Simulation summary

Q: What does PBEsol give for RhPb2 [Fm-3m]?
A: The volume is 23.6 Å³ per atom.
As measured, RhPb2 (I4/mcm) has a volume of 21.64 Å³/atom (diffraction).

Task: estimate the MACE-MPA-0 (machine-learned potential) result for hcp scandium.
Answer: volume 24.3 Å³ per atom
When it is measured, the volume is 24.81 Å³/atom (diffraction).